## Ni<sub>2</sub>SBr<sub>2</sub> (space group P-3m1)
r2SCAN+rVV10 results
mean atomic volume: 19.2 Å^3/atom

## double perovskite Ba<sub>2</sub>LuTaO<sub>6</sub>
r2SCAN, harmonic results
lowest zone-centre optical mode frequency calculated with r2SCAN (negative if imaginary): -7 cm-1
highest Γ-point phonon frequency without LO-TO splitting (r2SCAN): 825 cm-1
ω<sub>min</sub> at cell-doubling q-points (r2SCAN, negative if imaginary): 78 cm-1
upper limit of the r2SCAN phonon spectrum: 825 cm-1
frequency of the octahedral tilting phonon from r2SCAN (imaginary values given as negative): -7 cm-1

## HfZrO<sub>2</sub> (space group P-6)
r2SCAN results
modulus of elasticity in shear: 132 GPa
Young's modulus E: 329 GPa

## ThOsI (space group P-3m1)
r2SCAN+rVV10 results
heat of formation: -0.80 eV atom⁻¹

## LiYSi (space group P-62m)
r2SCAN results
modulus of elasticity in shear: 51.7 GPa
Young's modulus E: 122 GPa

## NaAu(IO3)4 (space group P1)
PBE results
calculated E<sub>g</sub>^dir: 2.17 eV
experiment: band gap = 2.6 eV

## Bi<sub>2</sub>Ni<sub>3</sub>Mn<sub>2</sub>O<sub>12</sub> (space group R3)
r2SCAN results
mean atomic volume: 10.6 Å^3/atom

## Sr<sub>2</sub>Co<sub>3</sub>O<sub>8</sub> (space group P-1)
r2SCAN+U results
mean atomic volume: 12.0 Å^3/atom

## TaWNi<sub>2</sub>B<sub>2</sub> (space group P2<sub>1</sub>/m)
PBE results
magnetization M: 0.00 μB per atom

## Nd<sub>4</sub>C<sub>6</sub>H<sub>3</sub> (space group I-43d)
r2SCAN+rVV10 results
remark: 4f moments left out
magnetization M: 0.00 μB per atom

## LaNi<sub>6</sub>Si<sub>2</sub> (space group Cmcm)
r2SCAN results
magnetization M: 0.00 μB per atom

## Sr<sub>2</sub>MgTeO<sub>6</sub> (space group P2<sub>1</sub>/c)
PBE results
mean atomic volume: 12.9 Å^3/atom

## CsBaSb (space group F-43m)
r2SCAN+rVV10 results
mean atomic volume: 51.5 Å^3/atom

## AuCl (space group P2<sub>1</sub>/m)
r2SCAN+rVV10 results
mean atomic volume: 24.2 Å^3/atom

## RbNbO3 (space group Cmcm)
r2SCAN results
heat of formation: -2.62 eV atom⁻¹

## VRe3 (space group Pm-3n), (110) surface
r2SCAN results
surface energy per unit area: 3.11 J m-2

## AlZnLi3S4 (space group #4)
r2SCANh results
calculated E<sub>g</sub>^dir: 4.86 eV
ρ: 2.40 g/cm3
energy relative to the most stable decomposition products: 33 meV atom⁻¹

## CsAgF<sub>5</sub> (space group P4/nmm)
r2SCAN results
ρ: 4.23 g/cm3
cohesive energy E<sub>c</sub>: 2.80 eV atom⁻¹

## Rb<sub>2</sub>Pd<sub>3</sub>Te<sub>4</sub> (space group R-3m)
HSE06 results
calculated E<sub>g</sub>^dir: 1.26 eV

## Na<sub>2</sub>PtTe (space group Cmcm)
HSE06 results
calculated energy gap: 0.00 eV

## PtGeTe<sub>2</sub>Br<sub>2</sub> (space group P3m1)
r2SCAN+rVV10 results
heat of formation: -0.47 eV atom⁻¹

## YbBeO2 (space group P21/c)
r2SCAN results
ρ: 7.77 g/cm3
energy relative to the most stable decomposition products: 159 meV atom⁻¹
cohesive energy E<sub>c</sub>: 5.79 eV atom⁻¹

## FeAuF<sub>4</sub> (space group C2/m)
r2SCAN results
magnetisation μ_0M computed with the r²SCAN functional: 0.00 T

## Gd<sub>2</sub>PdPt<sub>3</sub>Ge<sub>4</sub> (space group P-4m2)
r2SCAN results
modulus of elasticity in shear: 33 GPa
Young's modulus E: 92 GPa

## Nb<sub>6</sub>SnSb (space group Pm-3)
PBE results
heat of formation: -0.23 eV atom⁻¹

## thiogallate-type CdAl<sub>2</sub>Se<sub>4</sub>
r2SCAN results
modulus of elasticity in shear: 21 GPa
Young's modulus E: 53 GPa

## ReP (space group P2<sub>1</sub>3)
PBE results
ρ: 12.56 g/cm3
energy relative to the most stable decomposition products: 82 meV atom⁻¹
cohesive energy E<sub>c</sub>: 5.95 eV atom⁻¹
experiment: ReP (phase not stated): density = 12 g/cm³

## Rb<sub>2</sub>TlAuS<sub>2</sub> (space group Cc)
r2SCAN+rVV10 results
K<sub>0</sub>: 21 GPa

## CoFeF<sub>6</sub> (space group P4/mmm)
r2SCAN+U results
heat of formation: -2.37 eV atom⁻¹

## PbSnS<sub>2</sub> (space group Cm)
r2SCAN+rVV10 results
magnetization M: 0.00 μB per atom

## Ta<sub>2</sub>Nb<sub>6</sub>Os<sub>7</sub>B<sub>2</sub> (space group Cmmm)
r2SCAN results
magnetization M: 0.00 μB per atom

## KAg<sub>2</sub>F<sub>7</sub> (space group C2/c)
r2SCAN results
heat of formation: -1.61 eV atom⁻¹